DFT results

GGA-PBEsol predicts that InAl2P2As [Imm2, no. 44] (keeping the GaAl2P2As lattice) has an average electron effective mass of 0.32 mₑ.
optB86b-vdW gives BaHg [Pm-3m, no. 221] (+2% equibiaxial strain in (001)) (remark: without LO-TO splitting) a highest-frequency Γ mode without LO–TO splitting of 72 cm⁻¹.
PBE+D3(BJ) gives Mo2S3Se [Pmn21, no. 31] (+3% equibiaxial strain in (010)) a total energy per atom referenced to zero strain of 24.38 meV atom⁻¹ and an average in-plane stress (tensile positive) of 7.141 GPa.
HSE06 gives K3RbSeTe4 [Imm2, no. 44] (-0.5% equibiaxial strain in (001)) a calculated E_g^dir of 1.183 eV.
GFN1-xTB (tight binding) predicts that ZrSi4GeN8 [I-4, no. 82] (biaxially strained by +1.6% in the (001) plane, cell otherwise fixed) (remark: doubtful) has a hole effective mass (harmonic mean over directions) of 7.995 mₑ.
PET-OMAD-S+D3(BJ) (machine-learned potential) gives MgHg3Sn2Se8 [C2, no. 5] an average volume per atom of 26 A^3/atom.
PET-OMAD-S+D3(BJ) (machine-learned potential) gives In2SeS [R3m, no. 160] (+2.25% equibiaxial strain in (0001)) an average volume per atom of 27 A^3/atom.
PET-OMAD-S+D3(BJ) (machine-learned potential) gives Ga4Se3S [P3m1, no. 156] (-3% equibiaxial strain in (0001)) a total energy per atom referenced to zero strain of 17.18 meV atom⁻¹ and an average in-plane stress (tensile positive) of -4.369 GPa.
MACE-MPA-0 (machine-learned potential) gives Mo2CoNiSi8 [P2/m] (at 12 GPa) an average volume per atom of 13 A^3/atom.
B3LYP gives β-ferrous sulphate a largest local magnetic moment (spin contribution) of 3.679 μB. In the lab, FeSO4 (CrVO4 type, Cmcm) shows an ordered moment of 4.1 μB (for Fe).
LDA gives Ni4AgZn5 [P4/mmm, no. 123] (-1.5% [110] uniaxial strain) a mean density of states in a window of roughly ±0.2 eV centred on E_F of 0.332 states/eV per atom.
AM05 predicts that t-zirconium oxide has an average volume per atom of 11 A^3/atom. Measurements on it find a volume of 11.16 Å³/atom (diffraction).
GGA-PBEsol gives zinc orthosilicate (Zn2SiO4) [I-42d, no. 122] a calculated E_g^dir of 2.798 eV. Experimentally, Zn2SiO4 (willemite, R-3) has a band gap of 5.4 eV.
r²SCAN gives CsCl-type IrAl (remark: doubtful) a mean density of states in a window of roughly ±0.2 eV centred on E_F of 0.226 states/eV per atom.
GGA-PBE gives Ba2CaWS6 [I4/m, no. 87] (-1% equibiaxial strain in (001)) a total energy per atom referenced to zero strain of 1.466 meV atom⁻¹ and an average in-plane stress (tensile positive) of -0.927 GPa.
r²SCAN gives CoNiB2 [P4/mmm] a calculated band gap of 0.0 eV.
PET-OMat-S (machine-learned potential) predicts that Mg7ZnSe6Te2 [Amm2, no. 38] (remark: without LO-TO splitting) has a highest-frequency Γ mode without LO–TO splitting of 306 cm⁻¹.
PET-OMat-S (machine-learned potential) predicts that Si2GeSn [P3m1, no. 156] has an average volume per atom of 24 A^3/atom.
SevenNet-0 (machine-learned potential) predicts that KNbS3 [R3m, no. 160] (remark: without LO-TO splitting) has a highest-frequency Γ mode without LO–TO splitting of 462 cm⁻¹.
MACE-MPA-0 (machine-learned potential) predicts that KScHf2O6 [Amm2, no. 38] (remark: without LO-TO splitting) has a highest-frequency Γ mode without LO–TO splitting of 782 cm⁻¹.
LDA predicts that La2GeI2 [R-3m] (remark: doubtful: it includes the strain energy of another functional's geometry) has a ΔE_f of -1.5 eV atom⁻¹.
optB88-vdW gives CrFeSb2 [P-3m1, no. 164] a net spin moment of 0.6 μ_B/atom.
PET-OMat-S (machine-learned potential) gives Ti3SeS2 [P-6m2, no. 187] (+1% [0001] uniaxial strain) an average volume per atom of 16 A^3/atom.
revPBE predicts that Pt [Fm-3m] (at 12 GPa) has a mean density of states in a window of roughly ±0.2 eV centred on E_F of 1.712 states/eV per atom and a Fermi-surface average of v_F of 4.483 10⁵ m/s.
GGA-PBEsol gives a free-standing 2D crystal of NbSSe (remark: without LO-TO splitting) a highest-frequency Γ mode without LO–TO splitting of 372 cm⁻¹.
r²SCAN+D3(BJ) gives In3TeSeS [Cm, no. 8] an average volume per atom of 31 A^3/atom.
PET-OMat-S (machine-learned potential) gives Fe2CoPt [Cmcm] a K_0 of 165 GPa.
GGA-PBEsol predicts that cubic Laves phase NaAu2 (-1.5% equibiaxial strain in (001)) has a min. optical phonon freq. at Γ (imag. as negative) of 49.80 cm⁻¹.
r²SCAN gives SrMgI4 [R-3m, no. 166] (remark: doubtful: it includes the strain energy of another functional's geometry) a ΔE_f of -1.5 eV atom⁻¹.
PBE+D3(BJ) gives AsPN2Cl4 [Cm, no. 8] (remark: doubtful) an average electron effective mass of 3.14 mₑ.
PET-OMat-S (machine-learned potential) gives PtNiCu2Al4 [Pmmm] an average volume per atom of 13 A^3/atom.
LDA predicts that ZrSe2 [P21/c] has a modulus of rigidity (Hill average) of 30.43 GPa, a VRH Young's modulus of 76.93 GPa, a Poisson's ratio (Hill) of 0.264, a polycrystalline P-wave velocity of 3.909 km/s and an isotropic aggregate V_S of 2.214 km/s.